DFT-PBEsol predicts that a neutral As-on-Sn antisite in rock-salt SnAs (Fm-3m) (32-atom cell, As-rich) has a formation enthalpy of 0.30 eV.
r²SCAN+D3(BJ) predicts that orthorhombic ordered Al0.25Ga0.75P0.5As0.5 (Fmm2) (remark: doubtful: it includes the strain energy of another functional's geometry) has an E_form of -0.51 eV atom⁻¹.
DFT-PBE gives the (110) surface of rock-salt RbBr (Fm-3m) (14.5 Å film) an electron affinity of 1.64 eV.
PET-OMAD-S (machine-learned potential) gives the (010) surface of Pt2GeSi (Pmc21) (6.1 Å film) an E_surf of 1.84 J/m2.
DFT-PBEsol gives the rhombohedral Cr2Te3(11-20) surface (R-3) (13.5 Å thick film) a work function of 4.96 eV.
revPBE+D3(BJ) predicts that Bi substituting for Sn (site 3 of 4) in trigonal ordered Sn0.5Ge0.5 (P3m1) (Bi doping level: 25%) has an electronic density of states near the Fermi level (within about 0.4 eV) of 0.317 states/eV per atom.
PBE0 gives triclinic SbI3Cl8 (P-1) a calculated band-gap energy of 2.73 eV.
DFT-PBE gives CoCuSi2 (Pmn21) a calculated band-gap energy of 0.00 eV.
PET-OMat-S (machine-learned potential) gives a neutral C interstitial in theta-TaN (P-6m2) (under -1% of biaxial strain in the (0001) plane, 36-atom cell, Ta-rich) a formation enthalpy of 5.95 eV.
DFT-PBEsol predicts that N substituting for O (next to 2 Cd and 4 Mg) in tetragonal ordered Mg0.5Cd0.25Zn0.25O (P4/mmm) (1 out of 16) has an energy of substitution of 4.49 eV.
DFT (LDA) predicts that a sheet of 2H-WSSe (P63mc) (1 layer) has a cleavage energy E_cl of 0.23 J/m2.
DFT (LDA) predicts that the trigonal CrMo3N4(10-10) surface (P-3m1) (9.8 Å thick film) (remark: doubtful) has a work function of 5.30 eV.
PET-MAD-S 1.6 (machine-learned potential) predicts that the (11-20) surface of InGaTe2 (R-3m) (6.4 Å film) has an E_surf of 0.33 J/m2.
DFT-PBEsol predicts that the orthorhombic SnSi2Ge3(010) surface (Imm2) (6.1 Å thick hydrogen-passivated film) has an electron affinity of 3.36 eV.
HSE06@PBE gives Ga3AlO6 (R3) a calculated widest gap in the density of states around E_F of 4.660 eV and a calculated highest occupied to lowest unoccupied eigenvalue gap of 4.660 eV. When Al0.5Ga1.5O3 (alloy, monoclinic beta, C2/m) is measured, the band gap is 5.15 eV (film, XPS energy loss onset).
DFT-PBEsol predicts that the Ga-I(010) surface (3.8 Å thick film) (remark: doubtful) has an electronic density of states near the Fermi level (within about 0.2 eV) of 0.382 states/eV per atom.
PET-MAD-S 1.6+D3(BJ) (machine-learned potential) gives PtS2 (P-3m1) (remark: doubtful: it relaxed to a cell whose proportions differ from the given one's by over 8%) a volume per atom of 18.5 Å³ per atom. Measurements on it find a volume of 18.26 Å³/atom (diffraction).
MACE-MPA-0 (machine-learned potential) predicts that Ta substituting for Hf in HfSiO4 (I41/amd) (1 in 6) has an energy of substitution of 2.62 eV.
HSE06@PBE gives monoclinic ordered Ga0.2Al0.8P (Cm) a calculated widest gap in the density of states around E_F of 2.240 eV and a calculated highest occupied to lowest unoccupied eigenvalue gap of 2.240 eV.
SCAN predicts that rhombohedral ordered Sn0.375Ge0.625 (R3) has an electronic density of states near the Fermi level (within about 0.4 eV) of 0.317 states/eV per atom.
LDA+U gives Cu substituting for Mg in H4MgZnO4 (C2/m) (1 in 4) a cell spin magnetic moment of 1 Bohr magnetons and a maximum local spin moment of 0.682 Bohr magnetons.
r²SCAN+D3(BJ) gives Ta substituting for Hf in trigonal SnNbHfS6 (P3m1) (1 out of 4) an energy of substitution of 2.06 eV.
DFT (LDA) predicts that the monoclinic CoRh(001) surface (C2/m) (15.8 Å thick film) has a calculated band-gap energy of 0.00 eV.
DFT-PBEsol predicts that the beta-Ge3N4(0001) surface (7.7 Å thick film) (remark: doubtful) has a nearest-neighbor distance averaged over all atoms of 1.798 Å and a separation of the closest pair of atoms of 1.728 Å.
DFT-PBE gives a neutral Te vacancy in a sheet of GaTe (under +2.4% of biaxial strain in its plane, 36-atom cell) (remark: doubtful) a VBM depth below vacuum of 4.95 eV.
DFT-PBEsol gives vanadium substituting for Mo in a sheet of ordered W0.5Mo0.5STe (in-plane strain ε_xx = ε_yy = +2.4%, 25% V) a cell spin magnetic moment of 0.993 Bohr magnetons and a maximum local spin moment of 0.363 Bohr magnetons.
AM05 predicts that a neutral C monovacancy (next to 3 Hf and 3 Zr) in rhombohedral Zr2Hf2C3N (R-3m) (supercell of 32 atoms) has an electronic density of states near the Fermi level (within about 0.4 eV) of 0.212 states/eV per atom.
DFT-PBEsol predicts that a freestanding sheet of tetragonal SnCuO2 (P4mm) (thickness of 3 layers) (remark: doubtful) has a work function of 4.90 eV.
PET-OMat-S (machine-learned potential) predicts that the trigonal CoFeMn(11-20) surface (P3m1) (6.1 Å thick film) has an E_surf of 2.62 J/m2.
DFT (LDA) predicts that a neutral Zn monovacancy in rhombohedral ordered Hg0.5Zn0.5Se (R3m) (28-atom host supercell, chemical potentials taken from the elemental phases) (remark: doubtful: it includes the strain energy of another functional's geometry) has a formation enthalpy of 2.86 eV.
revTPSS gives C15b SnCu4Mg an electronic density of states near the Fermi level (within about 0.4 eV) of 0.198 states/eV per atom.
DFT-PBEsol predicts that the (11-20) surface of layered LiMoO2 (R-3m) (6.9 Å film) (remark: doubtful) has an electronic density of states near the Fermi level (within about 0.2 eV) of 0.165 states/eV per atom.